BaHf(BO3)2 (space group R-3) / PBEsol, harmonic / lowest zone-centre optic phonon wavenumber calculated with PBEsol (negative when imaginary) 72 cm-1 / highest zone-centre vibrational frequency in PBEsol neglecting LO–TO splitting 1248 cm-1 / PBEsol-calculated frequency of the lowest-lying cell-doubling phonon (negative for an unstable mode) 9 cm-1 / largest imaginary phonon frequency from PBEsol (shown as negative, 0 if none) 0 cm-1 / highest phonon frequency calculated with PBEsol 1386 cm-1 / mean vibrational frequency calculated with the PBEsol functional 484 cm-1
RbTeF5 (space group Cmcm) / DFT-HSE06 / computed minimum direct energy gap 7.17 eV
RbFe2Ni3As2 (space group R-3m) / DFT-r2SCAN / cell volume per atom 17.1 Å3/atom
LiEuO2 (space group P2_1/c), U: 5, valence: 3 / r2SCAN+U, with Eu³⁺ and U = 5 eV / highest filled 4f level in r2SCAN+U -3.5 eV / position of the lowest unoccupied 4f level (r2SCAN+U) 2.3 eV
Na2GaAlTe4 (space group I-42m) / r2SCAN+rVV10 / ρ 4.76 g/cc / formation energy with respect to competing phases 2 meV/atom / crystal binding energy relative to isolated atoms 3.14 eV/atom
LiClO4·H2O (space group P1) / a fit to the RPA's screening (on r2SCAN's bands) / screening parameter μ 1.39 Å⁻¹
La2Ac2N2Te3 (space group C2/m) / r2SCANh / net magnetic moment μ 0.00 μB per atom
ScMgAl2 (space group Fm-3m) / DFT-r2SCAN / net magnetic moment μ 0.00 μB per atom
K2SnBr6 (space group R3) / r2SCAN+rVV10 / net magnetic moment μ 0.00 μB per atom
TlBiHgF6 (space group P-6) / DFT-HSE06 / formation energy -1.96 eV/atom
Rb3RhH4 (space group I4/mmm) / DFT-r2SCAN / ρ 4.00 g/cc / crystal binding energy relative to isolated atoms 2.42 eV/atom
KCuGaF6 (space group P4/nmm) / r2SCAN+rVV10 / formation energy -2.62 eV/atom
ideal beta-cristobalite beryllium difluoride / DFT-r2SCAN / cell volume per atom 15.1 Å3/atom [experimental value: BeF2 (P6222): volume = 12.43 Å³/atom (diffraction)]
Cs3LuCl6 (space group I4/m) / an optimally tuned hybrid with spin-orbit coupling / computed energy band gap 8.53 eV
scheelite strontium tungsten oxide (space group I4_1/a) / G₀W₀@r2SCAN, before the exciton / computed G0W0 band gap without excitonic effects 7.08 eV
Na2HgO2 (space group I4/mmm) / DFT-HSE06 / computed energy band gap 2.90 eV